| formula | space group | case | experimental value | method | remark | result |
|---|---|---|---|---|---|---|
| NaBiTe2 | R3m | - | - | DFT (PBEsol) | - | computed band gap 0.85 eV |
| GeBi2Se4 | R3m | - | - | HSE03 | - | computed band gap 0.39 eV |
| In2GaTe2Se | P3m1 | silicon replacing gallium, substitution level 1/4 | - | MACE-MPA-0 (machine-learned potential) | - | substitution energy 1.01 eV |
| Cs2ScInF6 | Fm-3m | - | - | SevenNet-0 (machine-learned potential) | - | volume 21.0 Å³/atom |
| cadmium germanium nitride | P3m1 | (11-20) facet, film thickness 9.8 Å | - | DFT (PBEsol) | - | electron affinity 4.88 eV |
| YIrC2 | Amm2 | - | - | DFT (PBE) | - | formation energy -0.35 eV/atom |
| ordered ZnSe0.2Te0.8 | R3m | (11-20) facet, film thickness 4.2 Å | - | SevenNet-0 (machine-learned potential) | - | surface energy 0.15 J/m2 |
| ScRuP | P-62m | neutral scandium-on-ruthenium antisite defect, cell size N_atoms = 27 | - | DFT (PBEsol) | - | density of states within about 0.4 eV of the Fermi level 0.415 states/eV per atom |
| Sn2Si2Ge3C | Cm | - | - | DFT (PBE) | - | volume 22.1 Å³/atom |
| ZnGeN2 | R3m | (11-20) surface, 4.8 Å film | - | MACE-MPA-0+D3(BJ) (machine-learned potential) | - | surface energy 1.57 J/m2 |
| low cristobalite (silica) | - | (001) facet, film thickness 5.3 Å | - | DFT (PBEsol) | - | mean distance to the nearest neighbour 1.568 Å; distance between the film's outermost nuclei 3.758 Å; shortest distance between two atoms 1.522 Å |
| BiSbTe3 | R3m | two-dimensional (2D) nanosheet, N = 2 layers | - | PBE+D3 | - | ionization energy 4.85 eV |
| ordered In0.8Al0.2P | I-4 | - | In0.8Al0.2P (P63mc): band gap 1.8 eV (nanostructure, 300 K, broad cathodoluminescence peak assigned to the shell) | HSE06@PBE | - | computed band gap 1.59 eV |
| YSc3InN5 | I4mm | (110) facet, film thickness 6.9 Å | - | DFT (PBEsol) | - | electron affinity 2.73 eV |
| Pb6S5Se | P-3m1 | (10-10) surface, 7.4 Å film | - | PET-OMAD-S (machine-learned potential) | - | surface energy 0.43 J/m2 |
| ZnTe | F-43m | (110) surface, 10.7 Å film | ionisation energy 5.76 eV ((110) face) | DFT (PBEsol) | - | ionization energy 5.15 eV |
| CaAgP | P-62m | (10-10) facet, film thickness 6.0 Å | - | DFT (PBEsol) | - | surface energy 1.16 J/m2 |
| wurtzite GaAs | P63mc | (10-10) surface, 10.5 Å film | GaAs (zincblende, F-43m): electron affinity 4.05 eV (298 K) | PBE0@PBE | - | electron affinity 3.44 eV |
| platinum ditelluride | P-3m1 | neutral oxygen at an interstitial site, cell size N_atoms = 27 | - | r²SCAN+D3(BJ) | - | largest shift of a host atom 0.319 Å |
| TiNbO4 | I-4m2 | (100) facet, film thickness 5.9 Å | - | DFT (PBEsol) | - | density of states within about 0.2 eV of the Fermi level 0.352 states/eV per atom; spin polarisation near the Fermi level 13.12 %; largest spin moment on one atom 0.121 μB |
| ordered GaAs0.25P0.75 | P-43m | neutral vacant arsenic site, cell size N_atoms = 32 | - | DFT-LDA | doubtful | net spin moment of the cell 0.000 μB; largest spin moment on one atom 0.000 μB |
| hafnium oxide | Pbca | (001) facet, film thickness 15.1 Å | HfO2 (phase not stated): electron affinity 2.5 eV | DFT (PBEsol) | - | electron affinity 3.92 eV |
| Sr2Pd2In | P-1 | mercury replacing indium, substitution level 1/6 | - | PET-MAD-S 1.6 (machine-learned potential) | - | substitution energy 0.19 eV |
| HfSSe | P3m1 | sheet, 1 layer | - | PBE0@PBE | - | ionization energy 6.54 eV |
| WMo2S3Se3 | Cm | two-dimensional (2D) nanosheet, layer count 1 | - | r²SCAN+D3(BJ) | - | mean electron effective mass 0.46 m_e |
| scandium tantalate | Cmmm | (100) facet, film thickness 6.7 Å | - | DFT (PBE) | - | computed smallest direct gap 2.082 eV |
| ordered Ta0.25Nb0.75N | C2 | neutral vacant tantalum site, 32-atom simulation cell, with respect to the elemental phases | - | DFT (PBEsol) | - | formation energy 3.77 eV |
| LiCu | P4/mmm | - | - | MACE-MPA-0 (machine-learned potential) | - | volume 13.0 Å³/atom |
| ordered Sn0.25Si0.75 | Cmcm | (001) facet, 8.0 Å slab, dangling bonds saturated with H | - | r2SCAN meta-GGA | - | computed smallest direct gap 1.398 eV |
| Ta2BP | - | slab cut parallel to the (11-20) plane, ≈8-Å-thick layer with the outermost B substituted by Al, indices in the ordered crystal's lattice basis | - | r²SCAN+SOC | - | work function 4.74 eV |
| ordered Mg0.75Zn0.25O | C2/m | copper replacing zinc, substitution level 1/4 | - | r2SCAN meta-GGA | - | lattice constant a 9.899 Å; lattice constant b 2.993 Å; lattice constant c 5.140 Å; mean distance from the doped site to its 6 nearest neighbours 2.132 Å; change in volume per atom -0.159 % |
| delta-AuSn | - | neutral vacant tin site, cell size N_atoms = 32 | - | DFT (PBE) | - | mean outward shift of the defect site's first shell of neighbours 0.040 Å; largest shift of a host atom 0.127 Å |